{"compound": "TiRh2Al", "space_group": "P4/mmm", "method": "RPBE", "density of states within about 0.2 eV of the Fermi level [states/eV per atom]": 0.853, "mean Fermi velocity [10⁵ m/s]": 2.861}
{"compound": "trigonal MoTaN2", "space_group": "P-3m1, #164", "method": "PBE", "density of states within about 0.2 eV of the Fermi level [states/eV per atom]": 0.398, "mean Fermi velocity [10⁵ m/s]": 6.101}
{"compound": "rhombohedral Si5C3Ge2", "space_group": "R3m, #160", "system": "at 5 GPa", "method": "PBE", "remark": "doubtful: the k-mesh, or the interpolation on it, may be too coarse", "density of states within about 0.2 eV of the Fermi level [states/eV per atom]": 0.200}
{"compound": "cubic tetramanganese nitride", "space_group": "P-43m, #215", "method": "rSCAN", "density of states within about 0.2 eV of the Fermi level [states/eV per atom]": 1.156}
{"compound": "hexagonal Ir4GeSi", "space_group": "P-6m2, #187", "system": "at 2.5 GPa", "method": "LDA", "density of states within about 0.2 eV of the Fermi level [states/eV per atom]": 0.492}
{"compound": "tetragonal ZnMn6GeC2", "space_group": "P4/mmm, #123", "method": "PBE", "density of states within about 0.2 eV of the Fermi level [states/eV per atom]": 0.721, "spin polarisation near the Fermi level [%]": -37.55, "largest spin moment on one atom [μB]": 1.677}
{"compound": "trigonal NbSi2CGe2", "space_group": "P3m1, #156", "method": "PBE", "density of states within about 0.2 eV of the Fermi level [states/eV per atom]": 0.408}
{"compound": "orthorhombic barium monosilicide", "space_group": "Cmcm, #63", "method": "PBEsol", "density of states within about 0.2 eV of the Fermi level [states/eV per atom]": 0.345, "mean Fermi velocity [10⁵ m/s]": 2.969}
{"compound": "Zr2Ni", "space_group": "I4/mcm", "system": "at 2 GPa", "method": "PBEsol", "density of states within about 0.2 eV of the Fermi level [states/eV per atom]": 1.007, "melting point [K]": 1330, "expt.": "Zr2Ni (I4/mcm) at ambient pressure: melting point 1393 K"}
{"compound": "orthorhombic Sn8AuNi", "space_group": "C222, #21", "system": "biaxially strained by +2% in the (001) plane, cell otherwise fixed", "method": "LDA", "density of states within about 0.2 eV of the Fermi level [states/eV per atom]": 0.419, "mean in-plane stress, positive in tension [GPa]": 2.917}
{"compound": "tetragonal AlGa3", "space_group": "I4/mmm, #139", "system": "at 4 GPa", "method": "r2SCAN+rVV10", "density of states within about 0.2 eV of the Fermi level [states/eV per atom]": 0.386, "mean Fermi velocity [10⁵ m/s]": 15.06}
{"compound": "monoclinic NiPt3GeSi3", "space_group": "Pm, #6", "method": "PBEsol", "density of states within about 0.2 eV of the Fermi level [states/eV per atom]": 0.279}
{"compound": "BiSbSe3", "space_group": "Immm", "method": "MS2", "density of states within about 0.2 eV of the Fermi level [states/eV per atom]": 0.445}
{"compound": "PtFe4", "space_group": "I4/mmm", "method": "PBEsol", "density of states within about 0.2 eV of the Fermi level [states/eV per atom]": 1.076, "spin polarisation near the Fermi level [%]": -44.49, "largest spin moment on one atom [μB]": 2.742}
{"compound": "tantalum disulfide", "system": "sheet, +1.2% in-plane biaxial strain", "method": "WC+SOC", "density of states within about 0.2 eV of the Fermi level [states/eV per atom]": 0.713}
{"compound": "PtNi3Ge2Si2", "space_group": "Pm", "system": "+1.5% biaxial strain in the (001) plane", "method": "LDA", "density of states within about 0.2 eV of the Fermi level [states/eV per atom]": 0.300}
{"compound": "VNbP2", "space_group": "P3m1", "system": "at 6 GPa", "method": "r2SCAN", "density of states within about 0.2 eV of the Fermi level [states/eV per atom]": 0.648}
{"compound": "monoclinic CoNi3SiV3", "space_group": "Pm, #6", "method": "PBEsol", "density of states within about 0.2 eV of the Fermi level [states/eV per atom]": 1.092, "spin polarisation near the Fermi level [%]": 14.99, "largest spin moment on one atom [μB]": 0.431}
{"compound": "hexagonal CuAgAl2", "space_group": "P-6m2, #187", "system": "with the lattice vectors of Co2AgCu", "method": "PBEsol", "density of states within about 0.2 eV of the Fermi level [states/eV per atom]": 0.301, "mean Fermi velocity [10⁵ m/s]": 8.143, "Drude plasma energy (mean over directions) [eV]": 6.864, "Drude plasma energy (in the basal plane) [eV]": 6.310, "Drude plasma energy (along c) [eV]": 7.857, "resistivity times mean free path, ρλ (mean over directions) [10⁻¹⁶ Ω m²]": 9.517}
{"compound": "tetragonal Ni3Pt3Fe2", "space_group": "P4mm, #99", "system": "-1% isotropic strain within the (001) plane", "method": "PBE", "density of states within about 0.2 eV of the Fermi level [states/eV per atom]": 0.832, "spin polarisation near the Fermi level [%]": -54.03, "largest spin moment on one atom [μB]": 3.134}
{"compound": "tetragonal SeMoO6", "space_group": "P4/mmm, #123", "system": "at 2.5 GPa", "method": "PBEsol", "density of states within about 0.2 eV of the Fermi level [states/eV per atom]": 0.439}
{"compound": "monoclinic RuCoNa2O4", "space_group": "C2/m, #12", "system": "+0.8% isotropic strain within the (100) plane", "method": "PBE", "density of states within about 0.2 eV of the Fermi level [states/eV per atom]": 0.603, "spin polarisation near the Fermi level [%]": -74.11, "largest spin moment on one atom [μB]": 2.571, "energy relative to the unstrained cell [meV/atom]": 1.061, "mean in-plane stress, positive in tension [GPa]": 1.741}
{"compound": "fcc lanthanum trihydride", "method": "LDA (VWN)", "remark": "doubtful", "density of states within about 0.2 eV of the Fermi level [states/eV per atom]": 0.037}
{"compound": "In4CN3", "space_group": "Pm-3m", "method": "SCAN", "density of states within about 0.2 eV of the Fermi level [states/eV per atom]": 0.318}